Computed values

r2SCAN meta-GGA predicts that Pt2Si3 (space group P63/mmc, no. 194) has a computed band gap of 0.00 eV.
HSE06 hybrid DFT predicts that Y3PdZn2 (space group P4/mmm) has a lowest optical phonon at the zone centre (negative if imaginary) of 71.29 cm⁻¹.
DD-RSH-CAM predicts that AgGaGeO4 (space group I-4, no. 82) has a computed smallest direct gap of 5.472 eV.
r2SCAN meta-GGA predicts that Sc2NiAs (space group Amm2, no. 38) has a lowest optical phonon at the zone centre (negative if imaginary) of 131.8 cm⁻¹.
PET-OMat-S (machine-learned potential) gives Pd2CuGa (space group P4/mmm, no. 123) a volume of 14.2 Å³ per atom.
DD-RSH-CAM gives InGa2AlO6 (space group R-3, no. 148) a computed smallest direct gap of 6.202 eV.
PET-OMAD-S (machine-learned potential) gives MgMoIr2 (space group P4/mmm, no. 123) a formation energy of -0.30 eV per atom.
DFT (PBEsol) gives rhombohedral V2O3 (remark: doubtful: the result may have an error that comes from the set-up or the analysis) a highest zone-centre vibration of the computed cell of 633.3 cm⁻¹.
DFT (PBEsol) predicts that CuAl3 (space group Pm-3m, no. 221) (in the unit cell of TiAl3) has a density of states within about 0.2 eV of the Fermi level of 0.364 states/eV per atom, a mean Fermi velocity of 12.14 10⁵ m/s, a Drude plasma energy (mean over directions) of 10.46 eV and a resistivity times mean free path, ρλ (mean over directions) of 6.170 10⁻¹⁶ Ω m².
HSE06 hybrid DFT gives ordered Mg0.5Zn0.5O (space group I41/amd, no. 141) (under biaxial strain of -2.25% in the (001) plane) a computed band gap of 3.59 eV. Experiment gives Mg0.5Zn0.5O (alloy, P63mc) a band gap of 4.5 eV (film).
r2SCAN meta-GGA gives MgTiSe3 (space group R-3, no. 148) a volume of 22.2 Å³ per atom.
r2SCAN meta-GGA predicts that CrTiSi3C5 (space group P3m1, no. 156) (remark: without LO-TO splitting) has a highest zone-center phonon of 830 cm⁻¹.
MACE-MPA-0 (machine-learned potential) predicts that BaPdZn2Ga (space group Imm2, no. 44) (pressure: 2 GPa) has a lowest optical phonon at the zone centre (negative if imaginary) of 19.72 cm⁻¹.
DFT (PBEsol) predicts that Li2NaTaS4 (space group P-42m, no. 111) (biaxially strained by +4.5% in the (001) plane, cell otherwise fixed) has a lowest optical phonon at the zone centre (negative if imaginary) of 64.63 cm⁻¹, a mean electronic relative permittivity of 2.604, a long-wavelength refractive index (mean over directions) of 1.614 and a birefringence (extraordinary less ordinary index) of -0.081.
HSE06 hybrid DFT predicts that Li2Mg2AlGaO6 (space group C2, no. 5) has a computed smallest direct gap of 6.036 eV.
DFT (PBEsol) gives PtN2 (space group Pa-3) (+2.4% biaxial strain in the (001) plane) a lowest optical phonon at the zone centre (negative if imaginary) of 168.2 cm⁻¹.
r2SCAN meta-GGA predicts that Mg4Pt2GaGe (space group P-6m2, no. 187) has a formation energy of -0.67 eV per atom.
r2SCAN+D3(BJ) gives Cs2SeI4 (space group I4/mmm, no. 139) (under biaxial strain of +2.4% in the (001) plane) an energy relative to the unstrained cell of 2.404 meV/atom and a mean in-plane stress, positive in tension of 0.306 GPa.
HSE06 hybrid DFT gives NaLi2F3 (space group Immm) an electron effective mass of 0.68 electron masses.
DFT-LDA gives ordered Zr0.5Ti0.5Te2 (space group P2/m, no. 10) a volume of 27.0 Å³ per atom.
r2SCAN meta-GGA gives CrAgTe4 (space group P2/m) (remark: not the ground state) a mean distance from the Ag site to its 4 nearest neighbours of 2.725 Å.
WC predicts that NbCuRhAl (space group P4mm, no. 99) has a computed band gap of 0.00 eV.
r2SCAN meta-GGA predicts that Tl3In2Cl2Br3 (space group Cm, no. 8) has a computed band gap of 2.01 eV.
PET-OMat-S (machine-learned potential) gives 3C-SiC (space group F-43m, no. 216) (under +1.5% shear between [110] and [001]) an energy relative to the unstrained cell of 1.729 meV/atom and a shear stress of 3.519 GPa.